Computed values

- Os3GaAlGe3 (space group P-4), (001) surface: r2SCAN surface energy per unit area 2.24 J m⁻²
- scandium monotelluride (space group No. 225): r2SCAN+rVV10 calculated energy band gap 0.00 eV
- CsK2Fe8Te8 (space group Immm): r2SCAN formation enthalpy -0.42 eV atom⁻¹
- strontium tungstate (space group No. 230), temperature: 300: r2SCAN+U phonon thermal conductivity in the c direction at 300 K from the BTE with r2SCAN+U force constants 0.91 W/m-K; vs expt.: SrWO4 (I41/a): thermal conductivity = 2.948 W/(m K) (along c, 303.15 K, laser flash diffusivity with DSC specific heat)
- Ba2RuH6 (space group Fm-3m): r2SCAN formation enthalpy -0.67 eV atom⁻¹
- Ga12HgCs4Sb6P4 (space group No. 148): Boltzmann equation in r2SCAN wave-like tunneling fraction of the lattice thermal conductivity at 300 K from the Boltzmann transport equation with r2SCAN 12.24 %, r2SCAN Boltzmann-transport lattice thermal conductivity anisotropy (highest/lowest direction) at 300 K 1.05, lowest directional κL at 300 K (r2SCAN, phonon BTE) 1.28 W/m-K, mean fractional phonon linewidth at T = 300 K from r²SCAN Boltzmann transport calculations 1.16 %, Tr(κL)/3 at 300 K from DFT (r2SCAN) and the Boltzmann transport equation 1.30 W/m-K
- Os4Pr3Ge13 (space group No. 223): r2SCAN calculated density 9.22 g cm⁻³, E_compound − E_competing phases 81 meV per atom, N(EF) 0.43 per eV per atom
- SnZnK2Te4 (space group No. 121): HSE06 calculated energy band gap 1.28 eV